BEEF-vdW run on ordered Ta₀.₅Nb₀.₅Pd₂ (No. 65), biaxially strained by -2% in the (001) plane finished: mean density of states in a window of roughly ±0.2 eV centred on EF = 0.644 states/eV per atom
r²SCAN run on Hf2Mn2N (Cmmm) finished: net magnetization = 1.1 Bohr magnetons per atom
HSE06 run on Pb₂SnS₃ (No. 38), ε_[001] = -0.5%, uniaxial finished: theoretical minimum direct energy gap = 1.202 eV
PBEsol run on Zr₂CoGe (No. 11), biaxially strained by -0.5% in the (010) plane finished: mean density of states in a window of roughly ±0.2 eV centred on EF = 0.943 states/eV per atom, E_strained − E_unstrained = 0.516 meV/atom, mean in-plane stress (negative in compression) = -0.868 GPa
SevenNet-l3i5+D3(BJ) (machine-learned potential) run on Al₄TeSe₂S (No. 156) finished: ΔEf = -0.6 eV atom⁻¹
PBEsol run on MnMgGe (No. 107) finished: mean density of states in a window of roughly ±0.2 eV centred on EF = 0.398 states/eV per atom, Fermi-surface average of vF = 1.575 10⁵ m/s, spin polarization around the Fermi energy = -69.17 %, max. atomic spin moment ms = 1.001 μB; vs lab value: MnMgGe (P4/nmm): ordered moment 2.9 μB (powder, for Mn, 2 K, neutron diffraction)
LDA run on SrAu₃Ga₂ (No. 191) finished: mean density of states in a window of roughly ±0.2 eV centred on EF = 0.428 states/eV per atom
PBEsol run on V₂TaC₂ (No. 15) finished: cell volume per atom = 11 A^3/atom
PBEsol run on LaBi (No. 123), at 6 GPa finished: cell volume per atom = 28 A^3/atom
TASK run on delafossite AgGaO₂ (No. 166), ε_[0001] = +0.8%, uniaxial finished: electron effective mass = 0.37 m_0
LDA run on Co₂ZrSi₂ (No. 139), ε_[100] = -1%, uniaxial finished: theoretical bandgap energy = 0.0 eV
OFR2 run on ordered NiSn₀.₂₅Si₀.₇₅ (No. 35), at the lattice parameters of Ni₄GeSi₃ finished: mean density of states in a window of roughly ±0.2 eV centred on EF = 0.280 states/eV per atom
EAM (force field) run on Ta₄CoCu₃Al₄ (No. 38), at 5 GPa finished: cell volume per atom = 15 A^3/atom
HSE06+D3 run on α-CF₄ (No. 15) (remark: doubtful: two programs disagree under rev-vdW-DF2) finished: unit-cell parameter a = 8.525 angstrom, b-axis lattice constant = 4.306 angstrom, cell parameter along the c axis = 8.382 angstrom; vs lab value: a = 8.435, b = 4.32, c = 8.48 Å (diffraction, on the paper's own axes)
r2SCAN+D3(BJ) run on VS₂ (No. 187) finished: net magnetization = 0.3 Bohr magnetons per atom
PET-OMat-S (machine-learned potential) run on NpPt (Cmcm) finished: lowest optical phonon frequency at Γ (imaginary shown as negative) = 51.12 cm^-1
r2SCAN+D3(BJ)-ATM run on C₆H₈FNTe₂ (No. 76) finished: ΔEf = 0.0 eV atom⁻¹
PET-OMat-S (machine-learned potential) run on ErPdAs2 (P4/nmm) (remark: not the ground state) finished: ΔEf = -0.9 eV atom⁻¹
HSE06 run on CuCo₂IO₆ (No. 146) finished: max. atomic spin moment ms = 2.701 μB
HISS run on TiIr₄Ge₃ (No. 139) finished: theoretical bandgap energy = 0.0 eV
PET-OMat-S (machine-learned potential) run on VFe₅ (No. 65) finished: lowest optical phonon frequency at Γ (imaginary shown as negative) = 148.1 cm^-1
DD-r2SCANH run on LiCd₂ScTe₄ (No. 121) finished: theoretical minimum direct energy gap = 2.923 eV
PBEsol run on ordered Sc₀.₅Ga₀.₅N (No. 166) (remark: without LO-TO splitting) finished: highest-frequency Γ mode without LO–TO splitting = 637 cm^-1
LDA run on Zr₄NO (No. 109) (remark: doubtful: the average over energy may be far from the value at the Fermi level itself, and can even change the other way) finished: mean density of states in a window of roughly ±0.4 eV centred on EF = 0.516 states/eV per atom
r²SCAN run on CsPtF₆ (No. 166) finished: theoretical bandgap energy = 0.0 eV
vdW-DF run on Ga₆AlSb₃As₄ (No. 44) (remark: doubtful: it includes the strain energy of another functional's geometry) finished: ΔEf = -0.3 eV atom⁻¹
r²SCAN run on Sc2Ir3Sn2 (R3m) finished: ΔEf = -0.9 eV atom⁻¹
HSE06+D3(BJ) run on C₆H₈S₄ (No. 1), at 4 GPa finished: theoretical minimum direct energy gap = 3.036 eV
r2SCAN+D3(BJ) run on C6FI2N3O6 (C2) (remark: doubtful: two programs disagree under rVV10) finished: electron effective mass = 3.34 m_0
TASK run on ScHfCoZn (P4mm), spins ferromagnetic finished: mean density of states in a window of roughly ±0.4 eV centred on EF = 0.446 states/eV per atom, spin polarization around the Fermi energy = 15.68 %
MS2 run on Ga₅Al₃Te₃Se₅ (No. 156), under +3.6% shear between [11-20] and [1-100] finished: theoretical minimum direct energy gap = 0.707 eV
OFR2 run on ScAuSn (No. 194) finished: cell volume per atom = 20 A^3/atom; vs lab value: ScAuSn (F-43m): volume 22.04 Å³/atom (diffraction)